Calculated properties

PBE run on Hf(CN₂)₂ [P4₂/mnm] finished: theoretical density = 3.52 g/cm^3, energy above the convex hull of competing phases = 56 meV atom⁻¹, E_coh per atom = 6.66 eV per atom
r2SCAN run on Mn₂NiPdAs₂ [P4/nmm] finished: net magnetic moment μ = 1.4 μB per atom
LDA run on CsCl-type MgPd [Pm3̄m], compare: elements finished: V_0 (LDA) = 14.94 A^3/atom, LDA formation energy = -0.732 eV per atom; vs measured: volume 15.78 Å³/atom (diffraction)
r2SCAN+rVV10 run on Tl₂SrO₄ [Fd3̄m] finished: cell volume per atom = 16 A^3/atom; vs measured: Tl2SrO4 (Pnma): volume 14.27 Å³/atom (diffraction)
PBE0 run on TaIrSn [F-43m] finished: cell volume per atom = 20 A^3/atom
r2SCAN run on U2N2S [P-3m1] finished: cell volume per atom = 17 A^3/atom
PBE run on CaSO₃ [P2₁/m] finished: cell volume per atom = 13 A^3/atom
r2SCAN with spin-orbit coupling in second variation run on Pt₂MnAl [P4/mmm] finished: orbital magnetic moment of the most magnetic atom (r2SCAN) = 0.013 Bohr magnetons
HSE06 run on K₂ZnO₂ [Ibam] finished: cell volume per atom = 17 A^3/atom
PBE run on Li₂MgIr [F4̄3m] finished: theoretical density = 6.40 g/cm^3, energy above the convex hull of competing phases = 81 meV atom⁻¹, E_coh per atom = 3.16 eV per atom, density of states at the Fermi level = 0.35 per eV per atom
PBE run on Li₃F₅ [P4₂/m] finished: theoretical density = 2.28 g/cm^3, energy above the convex hull of competing phases = 39 meV atom⁻¹, E_coh per atom = 3.50 eV per atom
r2SCAN run on LiAuF6 [P21/c] finished: computed min. direct gap = 2.58 eV